{"compound": "Pb3SnO6", "space_group": "R3", "method": "HSE06", "calculated direct gap Eg^dir [eV]": 2.50}
{"compound": "MgZn2O3", "space_group": "P61", "method": "HSE06", "calculated direct gap Eg^dir [eV]": 3.36, "expt.": "MgZn2O3 (alloy, P63mc): band gap 3.99 eV (film, optical transmission)"}